Calculated properties

formula; space group; system; functional; remark; result; measured
orthorhombic SrO2 (strontium peroxide); Cmcm; (100)-oriented surface, 7.7 Å thin film; HSE12; doubtful: it includes the strain energy of another functional's geometry; γ_surf 0.40 J/m2; -
BaCu2Te2; Pnma; (010) surface, 4.4 Å film; BEEF-vdW; -; ionisation energy 4.14 eV; -
monoclinic Ca2Zr3O8; C2/m; (100)-oriented surface, 10.5 Å thin film; SG4; -; E_vac − E_CBM 0.73 eV; -
monoclinic BaV2O6 (barium metavanadate); C2/m; neutral vanadium-site vacancy, 27-atom host supercell; DFT (PBEsol); doubtful: the result may have an error that comes from the set-up or the analysis; average displacement of first-nearest-neighbor atoms away from the defect site -0.386 Å; -
tetragonal LaZnRhGe2; I-4m2; -; DFT (PBEsol); -; "DOS near E_F (about ±0.2 eV) 0.537 states/eV per atom; Hill-averaged shear modulus G_H 47.12 GPa; Young's modulus E in the Hill approximation 124.1 GPa; single-crystal elastic constant C11 173.0 GPa; single-crystal elastic constant C12 71.17 GPa; single-crystal elastic constant C13 89.70 GPa"; -
CoAu5; P4/mmm; (110) surface, 8.1 Å film; HSE06 hybrid DFT; doubtful: it includes the strain energy of another functional's geometry; γ_surf 1.08 J/m2; -
triclinic Hf5Ti2C7; P-1; oxygen substituting for carbon (site 2 of 4), substitution level 1/14; r2SCAN meta-GGA; -; substitution energy E_sub -4.34 eV; -
rhombohedral La2PtAl; R3m; -; r²SCAN+SOC; -; DOS near E_F (about ±0.4 eV) 0.709 states/eV per atom; -
Pd2Cu3Ga8; Cmmm; -; DFT (PBEsol); -; lowest zone-centre optic mode frequency (negative when imaginary) 53.89 cm^-1; -
cubic VIrAl2; Fm-3m; -; DFT-LDA; -; "single-crystal elastic constant C12 160.5 GPa; single-crystal elastic constant C44 142.8 GPa; maximum local spin moment 1.951 Bohr magnetons; Hill-averaged Poisson ratio 0.288; polycrystalline P-wave velocity 5.983 km/s; transverse acoustic velocity v_T in polycrystalline form 3.266 km/s"; -
γ-TaNO; -; (001)-oriented surface, 6.4 Å thin film; PBE0@PBE; -; computed smallest direct gap 4.015 eV; bulk TaNO (C2/m): smallest direct gap 2.59 eV (powder, optical)
Ga2GeTe; I-42d; -; r²SCAN+rVV10; -; directional harmonic mean hole mass ⟨1/m_h*⟩⁻¹ 0.090 m0; -